Simulation summary

compound; space group; case; functional; result; measured
Al2NaTe4Tl; I422, no. 97; -; HSE06 hybrid DFT; theoretical band gap 2.45 eV; -
BiCuSe2; R-3m; -; r2SCAN meta-GGA; theoretical band gap 0.10 eV; -
Li2N2O5; C2, no. 5; -; r2SCAN+D4; E_form -1.00 eV per atom; -
Ba2O6VY; Fm-3m, no. 225; -; r2SCAN meta-GGA; theoretical band gap 1.80 eV; -
AgBiCdF6; P-6; -; r2SCAN+rVV10; volume per atom 12.8 Å3/atom; -
Ag4EuSb2; R-3m, no. 166; -; r2SCAN meta-GGA; "max. atomic moment 6.86 Bohr magnetons; Js 0.51 T; magnitude of the spin polarization at the Fermi level 45 %; energetic preference for ferromagnetism over the lowest-lying alternative ordering 7 meV per magnetic atom"; saturation moment per atom 0.9857 μB (trigonal CaCu4P2-type, single crystal, in a saturating field, 2 K, VSM magnetisation)
CaH3Li4N3; Imm2, no. 44; -; HSE06 hybrid DFT; theoretical Eg (direct) 3.74 eV; -
CsP2PtRb; Cmcm, no. 63; element: Rb; r2SCAN+rVV10, harmonic; "lowest optical phonon frequency ω_opt(Γ) in r2SCAN (< 0 if imaginary) 41 cm-1; r2SCAN wavenumber of the highest optical mode at Γ excluding the non-analytical term 507 cm-1; ω_min at cell-doubling q-points (r2SCAN, negative if imaginary) 21 cm-1; softest unstable phonon frequency calculated with the r2SCAN functional (negative, or 0 if there is none) 0 cm-1; maximum phonon wavenumber at the r2SCAN level 508 cm-1; r²SCAN mean phonon frequency 145 cm-1"; -
BaNiSn4; Cmcm; -; r2SCAN meta-GGA; E_form -0.34 eV per atom; -
NbPdZn2; Fm-3m, no. 225; compare: mixture; RPBE against the same mixture; E_RPBE(compound) − E_RPBE(competing-phase mixture) 233 meV/atom; -
AlGaLi5Mg; R3m, no. 160; -; r2SCAN meta-GGA; volume per atom 17.1 Å3/atom; -
RbBiTe2; R-3m; -; r2SCAN with spin-orbit coupling; "spin splitting at the top of the valence band with the r2SCAN meta-GGA 0.000 meV; Rashba parameter at the VBM (r2SCAN) 0.00 eV Å; CBM spin splitting (r2SCAN) 0.000 meV; αR (CBM, r2SCAN) 0.00 eV Å; valley splitting Δv of the valence band edge at the r²SCAN level 0.000 meV"; -
BiLi2Sn; Fm-3m, no. 225; -; r2SCAN+rVV10; "smallest principal plasma frequency ħω_p 9.15 eV; flat-surface solar absorptance 7 %; localized surface plasmon resonance quality factor −ε1/ε2 at 800 nm 5.84; middle principal plasma frequency normalised by the highest 1"; -
CHf2S MAX phase; -; -; phonons alone in PBEsol, at 300 K; 300 K mean free path of conduction electrons 25.2 nm; -
CaLa4O15Ti4; P-3c1, no. 165; (10-10) facet; r2SCAN meta-GGA; surface energy per unit area 1.21 J/m²; -
AgNbO3; P4mm, no. 99; -; vdW-DF-cx; E_form -1.90 eV per atom; -
ScAg2Zn3; P4/mmm; -; r2SCAN+rVV10; E_form -0.15 eV per atom; -
Bi2Pt; Fm-3m, no. 225; -; r2SCAN+rVV10, for the best-conducting or the mean polarisation; energy ħω_pl of the lowest plasma resonance (highest-conductivity or mean polarisation) 14.53 eV; -
BeCHf; P-6m2, no. 187; -; r2SCAN meta-GGA; E_form -0.65 eV per atom; -
CaCdI4; P2/m, no. 10; -; r2SCAN+rVV10; "hole effective mass in the heaviest direction 4.98 mₑ; energy separation between the highest and second-highest valence bands at the VBM k-point 0.14 eV; smallest splitting between the lowest and next conduction bands near the conduction band minimum 1.47 eV; minimum splitting between the top two valence bands near the VBM 0.00 eV; electron effective mass along the lightest in-plane direction 0.37 mₑ; in-plane electron effective mass anisotropy ratio (max/min) 1.6"; -
CuLiPt; P3m1, no. 156; -; DFT (PBE); net magnetization 0.00 Bohr magnetons per atom; -
BaBeCl4; I41/a, no. 88; -; r2SCAN+rVV10; E_form -2.35 eV per atom; -
γ-GeSe; P63mc; -; r2SCAN+rVV10; E_form -0.24 eV per atom; GeSe (Pnma): formation enthalpy -50.3 kJ/mol (298.15 K, fluorine combustion calorimetry)
AuBr4NbO2; P42/mmc, no. 131; -; r2SCAN+rVV10; E_form -0.92 eV per atom; -
HgNiSr4; F-43m, no. 216; wavelength: 633, thickness: 10; r2SCAN meta-GGA; "color coordinate b* 6; chroma C* 8; flat-surface solar absorptance 40 %; visible light transmission (VLT) at 10 nm film thickness 36 %; spectral width of the hyperbolic region 0.00 eV; reflectivity difference ΔR between polarisations at λ = 633 nm 0 points"; -
BHRu2; P63/mmc, no. 194; -; DFT (PBEsol); volume per atom 8.9 Å3/atom; -
BrCaFTe; P2221, no. 17; -; r2SCAN+rVV10; volume per atom 27.9 Å3/atom; -
CaGeO3; R-3c, no. 167; -; r2SCAN meta-GGA; energy relative to competing phases 74 meV/atom; -
Cu2Ga2STe3; Cm, no. 8; -; r2SCAN+rVV10; volume per atom 24.7 Å3/atom; -
O2Rb2Sn; P212121, no. 19; -; r2SCAN+rVV10; net magnetization 0.00 Bohr magnetons per atom; -
MgPbPd2; Fm-3m, no. 225; wavelength: 633, thickness: 10; DFT (PBEsol); "color coordinate b* -14; chroma C* 14; flat-surface solar absorptance 37 %; visible light transmission (VLT) at 10 nm film thickness 42 %; spectral width of the hyperbolic region 0.00 eV; reflectivity difference ΔR between polarisations at λ = 633 nm 0 points"; -
B6Cd4O12S; I-43m, no. 217; -; r2SCAN meta-GGA; theoretical band gap 3.89 eV; -